Calculated properties

orthorhombic GaPd2 (space group Pnma, orthorhombic)
functional: PBEsol
V/N: 14.3 A^3/atom
observed: volume 14.43 Å³/atom (295 K, diffraction)